DFT (PBE) run on GaAlAs2 (space group Cm), Cm order finished: formation energy = -0.4 eV per atom
MACE-MPA-0 (machine-learned potential) run on Ag2Ni (space group I4/mmm, No. 139) finished: lowest optical phonon at the zone centre (negative if imaginary) = 93.61 cm⁻¹
DFT (PBE) run on S2SnTa (space group P63/mmc, No. 194) finished: lattice constant a = 3.336 Å, lattice constant c = 17.68 Å, density = 7.089 g/cm³, mean distance to the nearest neighbour = 2.575 Å [experiment: a = 3.307, c = 17.44 Å (neutron powder diffraction), density = 7.31 g/cm³ (density from cell, neutron powder diffraction)]
hybrid DFT (HSE06) run on BrCl3K4 (space group R-3m, No. 166), +3% biaxial strain in the (0001) plane finished: calculated band gap = 5.9 eV
DFT (LDA) run on CoP (space group P63/mmc, No. 194) finished: volume = 11 Å³ per atom [experiment: CoP (Pnma): volume = 11.66 Å³/atom (diffraction)]
DFT (PBEsol) run on Si3Sn (space group R3m, No. 160), -1.5% biaxial strain in the (0001) plane finished: strain normal to the (0001) plane = 0.757 %
PBE+D3(BJ) run on MgTe4Zn3 (space group Pmm2, No. 25) finished: hole mass (harmonic mean over directions) = 0.241 m_e
RPBE run on AlGaIn2O6 (space group R3, No. 146) finished: volume = 12 Å³ per atom
DFT (PBE) run on WMn3Co4P4 (space group Pm), +1.5% biaxial strain in the (100) plane finished: density of states within about 0.4 eV of the Fermi level = 0.589 states/eV per atom, spin polarisation near the Fermi level = -12.70 %, largest spin moment on one atom = 2.970 μB, energy relative to the unstrained cell = 5.476 meV/atom, mean in-plane stress, positive in tension = 5.109 GPa
DFT (PBEsol) run on ζ′-Au5Sn, +0.75% biaxial strain in the (0001) plane finished: density of states within about 0.2 eV of the Fermi level = 0.277 states/eV per atom
DFT (PBE) run on zircon-type LuO4V (space group I41/amd, No. 141), +4.5% uniaxial strain along [001] finished: mean transverse strain = -1.304 %
DFT (PBEsol) run on LiNbO3 (space group P21/c, No. 14), -1.5% uniaxial strain along [010] finished: lattice constant a = 6.250 Å, lattice constant b = 8.068 Å, lattice constant c = 9.451 Å, density = 4.121 g/cm³, mean distance to the nearest neighbour = 1.902 Å, shortest distance from Li to its first shell of neighbours = 1.902 Å [experiment: unstrained LiNbO3 (R3c): density = 4.7 g/cm³ (single crystal, Li-deficient)]